ordered Ba0.5Sr0.5TiO3 (Fm-3m), under 7.5 GPa
functional: PBE
unit-cell edge length a: 7.861 Å
theoretical density: 5.697 g/cc
mean NN distance: 2.128 Å
distance from barium to the closest atom in its first coordination shell: 2.779 Å
maximum distance from Ba to its first-shell neighbors: 2.779 Å
relative volume variation: -4.009 %

Ba2SnPbO6 (Fm-3m)
functional: PBEsol
unit-cell edge length a: 8.400 Å
theoretical density: 7.805 g/cc
mean NN distance: 2.246 Å
distance from oxygen to the closest atom in its first coordination shell: 2.054 Å
maximum distance from O to its first-shell neighbors: 2.147 Å

orthorhombic Ag8SnSe6, +3% equibiaxial strain in (001)
functional: PBE
unit-cell edge length a: 8.346 Å
b-axis lattice constant: 8.165 Å
cell parameter along the c axis: 10.78 Å
theoretical density: 6.581 g/cc
mean NN distance: 2.618 Å
distance from selenium to the closest atom in its first coordination shell: 2.561 Å
measured: Ag8SnSe6 (Pmn21): a = 7.917, b = 7.822, c = 11.045 Å (diffraction, on the paper's own axes); unstrained Ag8SnSe6 (Pmn21): density 7.12 g/cm³ (theoretical density from X-ray cell)

Cs2PtCl3F3 (Fmm2)
functional: r²SCAN
remark: doubtful
unit-cell edge length a: 9.217 Å

orthorhombic Co2P, -1.2% equibiaxial strain in (100)
functional: PBEsol
unit-cell edge length a: 5.496 Å
b-axis lattice constant: 3.427 Å
cell parameter along the c axis: 6.454 Å
theoretical density: 8.133 g/cc
mean NN distance: 2.149 Å
distance from cobalt to the closest atom in its first coordination shell: 2.108 Å
measured: Co2P (oP12, Pnma): a = 5.67 Å (on the paper's own axes); unstrained Co2P (Pnma): density 7.55 g/cm³ (X-ray)

rutile WO2
functional: PBEsol
unit-cell edge length a: 4.965 Å
cell parameter along the c axis: 2.679 Å
theoretical density: 10.86 g/cc
mean NN distance: 1.969 Å
distance from oxygen to the closest atom in its first coordination shell: 1.969 Å
maximum distance from O to its first-shell neighbors: 2.042 Å
measured: WO2 (P21/c): density 11.05 g/cm³

B3V3N8 (Pm)
functional: PBE
unit-cell edge length a: 7.002 Å
b-axis lattice constant: 2.787 Å
cell parameter along the c axis: 7.854 Å
theoretical density: 3.585 g/cc
mean NN distance: 1.646 Å
lattice angle β of the conventional cell: 116.0 °

AlTaO4 (C2/m), +4.5% uniaxial strain along [010]
functional: PBE
unit-cell edge length a: 12.07 Å
b-axis lattice constant: 3.984 Å
cell parameter along the c axis: 6.460 Å
theoretical density: 6.081 g/cc
mean NN distance: 1.878 Å
distance from aluminum to the closest atom in its first coordination shell: 1.829 Å
measured: AlTaO4 (C2/m): a = 12.135, b = 3.776, c = 6.449 Å (database entry for the structure in Z. Anorg. Allg. Chem. 596, on the paper's own axes); unstrained AlTaO4 (alumotantite, Pbcn): density 7.47 g/cm³

ordered ZnS0.5Te0.5 (P3m1)
functional: PBEsol
unit-cell edge length a: 4.034 Å
cell parameter along the c axis: 6.638 Å
theoretical density: 5.156 g/cc
mean NN distance: 2.400 Å

ordered In0.5Ga0.25Al0.25N (Cm), +2% equibiaxial strain in (001)
functional: PBE
unit-cell edge length a: 12.62 Å
b-axis lattice constant: 3.428 Å
cell parameter along the c axis: 5.829 Å
theoretical density: 5.749 g/cc
mean NN distance: 2.007 Å
distance from aluminum to the closest atom in its first coordination shell: 1.888 Å

Bi2InSbTe6, 2D form
functional: PBE
unit-cell edge length a: 4.359 Å
b-axis lattice constant: 7.512 Å
mean NN distance: 3.038 Å
out-of-plane distance between the outermost atoms: 7.449 Å
distance from antimony to the closest atom in its first coordination shell: 2.954 Å
maximum distance from Sb to its first-shell neighbors: 3.244 Å

LiFeF4 (I41/amd)
functional: PBE
remark: not the ground state
unit-cell edge length a: 6.392 Å
cell parameter along the c axis: 6.906 Å
theoretical density: 3.267 g/cc
mean NN distance: 1.867 Å

GaAlP2 (P-4m2)
functional: PBEsol
unit-cell edge length a: 3.858 Å
cell parameter along the c axis: 5.452 Å
theoretical density: 3.246 g/cc
mean NN distance: 2.361 Å
distance from phosphorus to the closest atom in its first coordination shell: 2.361 Å
maximum distance from P to its first-shell neighbors: 2.363 Å

Ti3RuFe4C2 (P4/mbm)
functional: PBE
unit-cell edge length a: 8.833 Å
cell parameter along the c axis: 2.834 Å

Pt6GeSi2 (P-62m), -2% equibiaxial strain in (0001)
functional: PBE
unit-cell edge length a: 6.535 Å
cell parameter along the c axis: 3.689 Å
theoretical density: 15.81 g/cc
mean NN distance: 2.447 Å
distance from silicon to the closest atom in its first coordination shell: 2.368 Å
maximum distance from Si to its first-shell neighbors: 2.368 Å

Y2MnCoPb2 (P-4m2)
functional: PBEsol
unit-cell edge length a: 4.399 Å
cell parameter along the c axis: 6.875 Å
theoretical density: 8.816 g/cc
mean NN distance: 2.817 Å

8H-SiC, -0.75% equibiaxial strain in (0001)
functional: PBE
unit-cell edge length a: 3.077 Å
cell parameter along the c axis: 20.31 Å
theoretical density: 3.199 g/cc
mean NN distance: 1.888 Å
distance from carbon to the closest atom in its first coordination shell: 1.887 Å
maximum distance from C to its first-shell neighbors: 1.904 Å
measured: unstrained SiC (8H, P63mc): a = 3.079, c = 20.147 Å (300 K); unstrained SiC (α, P63mc): density 3.2 g/cm³ (ceramic, sintered)

Hf5NbN6 (C2/m), -0.75% equibiaxial strain in (001)
functional: PBE
unit-cell edge length a: 13.83 Å
b-axis lattice constant: 3.171 Å
cell parameter along the c axis: 6.420 Å
theoretical density: 12.94 g/cc
mean NN distance: 2.225 Å
distance from niobium to the closest atom in its first coordination shell: 2.287 Å

AlBN2 (P-3m1), at 3 GPa
functional: PBE+D3(BJ)
unit-cell edge length a: 2.857 Å
cell parameter along the c axis: 12.67 Å
theoretical density: 2.440 g/cc
mean NN distance: 1.650 Å
distance from aluminum to the closest atom in its first coordination shell: 1.650 Å
maximum distance from Al to its first-shell neighbors: 1.650 Å

Li2ZrMoO4 (P-6m2), -3% equibiaxial strain in (0001)
functional: PBEsol
unit-cell edge length a: 2.845 Å
cell parameter along the c axis: 10.68 Å
theoretical density: 5.878 g/cc
mean NN distance: 2.041 Å
distance from zirconium to the closest atom in its first coordination shell: 2.179 Å
maximum distance from Zr to its first-shell neighbors: 2.179 Å

NiO (R-3m)
functional: PBEsol
unit-cell edge length a: 2.925 Å
cell parameter along the c axis: 7.077 Å
theoretical density: 7.098 g/cc
mean NN distance: 2.060 Å
measured: a = 4.18 Å (NaCl type, rhombohedrally distorted), density 6.79 g/cm³ (trigonal, 296 K, X-ray density)

ordered NbW0.5Mo0.5S4 (Pmm2), -1% equibiaxial strain in (010)
functional: r2SCAN+D3(BJ)
unit-cell edge length a: 3.227 Å
b-axis lattice constant: 12.21 Å
cell parameter along the c axis: 5.593 Å
theoretical density: 5.442 g/cc
mean NN distance: 2.411 Å
distance from tungsten to the closest atom in its first coordination shell: 2.399 Å

HfSn3S8 (R-3m)
functional: PBE
unit-cell edge length a: 7.464 Å
cell parameter along the c axis: 18.10 Å
theoretical density: 4.512 g/cc
mean NN distance: 2.585 Å

KCoSi3O8 (P-1)
functional: PBE+U
unit-cell edge length a: 7.464 Å
b-axis lattice constant: 7.674 Å
cell parameter along the c axis: 8.229 Å

Ti3AlC2 (P63/mmc), +1.5% biaxial strain in the (0001) plane
functional: PBEsol
unit-cell edge length a: 3.097 Å
cell parameter along the c axis: 18.38 Å
theoretical density: 4.234 g/cc
mean NN distance: 2.230 Å
distance from carbon to the closest atom in its first coordination shell: 2.074 Å
maximum distance from C to its first-shell neighbors: 2.196 Å
measured: unstrained Ti3AlC2 (P63/mmc): density 4.24 g/cm³ (ceramic); unstrained Ti3AlC2 (hexagonal MAX phase (312), P63/mmc): a = 3.072 Å (synchrotron powder XRD)

ordered HgS0.5Se0.5 (P3m1)
functional: PBEsol
unit-cell edge length a: 4.254 Å
cell parameter along the c axis: 6.963 Å
theoretical density: 7.794 g/cc
mean NN distance: 2.580 Å
distance from mercury to the closest atom in its first coordination shell: 2.553 Å
maximum distance from Hg to its first-shell neighbors: 2.670 Å

LaFeSi (P4/nmm), at 10 GPa
functional: PBEsol
unit-cell edge length a: 3.956 Å
cell parameter along the c axis: 6.575 Å
theoretical density: 7.194 g/cc
mean NN distance: 2.485 Å
distance from silicon to the closest atom in its first coordination shell: 2.262 Å
maximum distance from Si to its first-shell neighbors: 2.262 Å
measured: LaFeSi (PbFCl type, P4/nmm) at ambient pressure: a = 4.062, c = 7.179 Å

Pb2HfTiO6 (P4/mmm), at 20 GPa
functional: PBEsol
unit-cell edge length a: 3.915 Å
cell parameter along the c axis: 7.755 Å
theoretical density: 10.29 g/cc
mean NN distance: 2.078 Å
distance from oxygen to the closest atom in its first coordination shell: 1.862 Å
maximum distance from O to its first-shell neighbors: 2.016 Å

ordered Sn0.5Ge2Si0.5N4 (Pm), ε_[100] = -1.6%, uniaxial
functional: PBEsol
unit-cell edge length a: 7.931 Å
b-axis lattice constant: 3.112 Å
cell parameter along the c axis: 8.167 Å
theoretical density: 5.173 g/cc
mean NN distance: 1.820 Å
distance from germanium to the closest atom in its first coordination shell: 1.804 Å

LaCoZn (Pnma)
functional: PBE
unit-cell edge length a: 7.005 Å
b-axis lattice constant: 3.988 Å
cell parameter along the c axis: 8.314 Å

ordered PbGe0.5Si0.5O4 (Cmm2), +0.5% equibiaxial strain in (010)
functional: PBEsol
unit-cell edge length a: 6.565 Å
b-axis lattice constant: 6.547 Å
cell parameter along the c axis: 6.276 Å
theoretical density: 7.918 g/cc
mean NN distance: 1.897 Å
distance from germanium to the closest atom in its first coordination shell: 1.905 Å

La2AuSn3Si3 (Amm2), under 1 GPa
functional: PBEsol
unit-cell edge length a: 4.323 Å
b-axis lattice constant: 4.178 Å
cell parameter along the c axis: 23.14 Å
theoretical density: 7.272 g/cc
mean NN distance: 2.712 Å
mean radius of the first coordination shell around the tin site: 2.899 Å